DFT results

Cu2Bi2O2SSe [P4mm] by r2SCAN+rVV10 → mean atomic volume 16.4 Å3/atom
Ga1 In1 S2 [C2/c, no. 15] by DFT-r2SCAN → mean atomic volume 24.9 Å3/atom
Ge1 O2 Sn1 Sr6 [Imm2, no. 44] by MACE-MPA-0 (machine-learned potential) → mean atomic volume 26.6 Å3/atom
As1 O3 Sc1 [R3m, no. 160] by SOGGA11 → mean atomic volume 15.9 Å3/atom
La4 Si4 Ti3 Zr1 [I-42m, no. 121] by PET-OMAD-S (machine-learned potential) → mean atomic volume 22.6 Å3/atom
Hg2 Mg1 Se4 Zn1 [I-42m, no. 121] by AM05 → mean atomic volume 27.6 Å3/atom
Mo1 Si2 W1 Zr2 [C2/m, no. 12] by DFT-PBEsol → mean atomic volume 16.8 Å3/atom
Al2 Ge1 Te1 [I-42d, no. 122] by BEEF-vdW → mean atomic volume 27.8 Å3/atom
NaCl-type silver monofluoride by optB88-vdW → mean atomic volume 15.4 Å3/atom; vs measured: volume = 14.89 Å³/atom (diffraction)
Ag3 Au1 Pd4 Zn2 [Amm2, no. 38] by SG4 → mean atomic volume 15.1 Å3/atom
Ba2 Ca1 Sn1 Te4 [P2/m, no. 10] by DFT-PBEsol → mean atomic volume 36.4 Å3/atom
La1 Si1 Zn1 [I4_1md, no. 109] by DFT-r2SCAN → mean atomic volume 22.5 Å3/atom
Al1 F10 Ga1 Na4 [C2/m, no. 12] by DFT-HSE06 → mean atomic volume 12.8 Å3/atom
Br6 Ir1 Li2 [P-31m, no. 162] by vdW-DF2 → mean atomic volume 27.0 Å3/atom
Al1 Ir1 Mg1 Zr1 [F-43m, no. 216] by DFT-PBEsol → mean atomic volume 16.3 Å3/atom
Cr1 Mn1 V2 [Fm-3m, no. 225] by DFT-PBEsol → mean atomic volume 11.7 Å3/atom
chromium thiochloride [Pmmn, no. 59] by r2SCAN+rVV10 → mean atomic volume 19.9 Å3/atom
Ga1 In3 S1 Se3 [Pmc2_1, no. 26] by r2SCAN+D4 → mean atomic volume 27.8 Å3/atom
strontium diphosphate [C2/m, no. 12] by AM05 → mean atomic volume 14.7 Å3/atom; vs measured: Sr2P2O7 (Pna21): volume = 14.42 Å³/atom (diffraction)
Ca1 In8 La1 Y2 [R3m, no. 160] by DFT-PBEsol → mean atomic volume 25.3 Å3/atom
La2 Sb2 Y1 [P4/mbm, no. 127] by PET-OMAD-S (machine-learned potential) → mean atomic volume 30.6 Å3/atom
K1 Na1 O1 [Cmmm, no. 65] by DFT-HSE06 → mean atomic volume 20.8 Å3/atom
YGaI4 [C2/m] by BEEF-vdW → mean atomic volume 45.3 Å3/atom
Co4 Ru1 Zr5 [P4/mmm, no. 123] by DFT-r2SCAN → mean atomic volume 16.7 Å3/atom
Ag1 Zn4 [C2/m, no. 12] by r2SCAN+D4 → mean atomic volume 14.5 Å3/atom
RbCsAu4AsP [F222] by DFT-r2SCAN → mean atomic volume 33.7 Å3/atom
Cd3 Mg1 Se5 Te1 Zn2 [Cm, no. 8] by DFT-PBEsol → mean atomic volume 26.8 Å3/atom
Cd1 Hg1 Se2 [Cm, no. 8] by SG4 → mean atomic volume 28.6 Å3/atom
ScRhCuAl [F-43m] by DFT-PBEsol → mean atomic volume 14.6 Å3/atom
Sb2NiCS2 [Cm] by DFT-HSE06 → mean atomic volume 18.8 Å3/atom
TiMo2W3PtAl [P1] by EAM (force field) → mean atomic volume 16.6 Å3/atom
cobalt monosilicide [P2_1/c, no. 14] by MACE-MPA-0 (machine-learned potential) → mean atomic volume 10.8 Å3/atom